DFT results

- K2InBiI6 (R3): LDA volume 43 Å³/atom
- Sn2HfGeN4 (Cm): CAM-B3LYP volume 16 Å³/atom
- Rb3OI (Pm-3m): HISS+SOC volume 34 Å³/atom
- NaLiZnGeSe4 (Pc): PBEsol volume 25 Å³/atom
- scheelite SrWO4 (I41/a): HSE06 volume 15 Å³/atom
- LuAlWO6 (lutetium aluminum tungsten oxide) (P312): PET-OMAD-S+D3(BJ) (machine-learned potential) volume 11 Å³/atom
- CdZn4Se2Te3 (R3m), +2% uniaxial strain along [1-100]: PBEsol volume 27 Å³/atom
- gamma-Y2Si2O7 (P21/c): r2SCAN volume 13 Å³/atom [experiment: Y2Si2O7 (C2/m): volume 12.91 Å³/atom (100 K, diffraction)]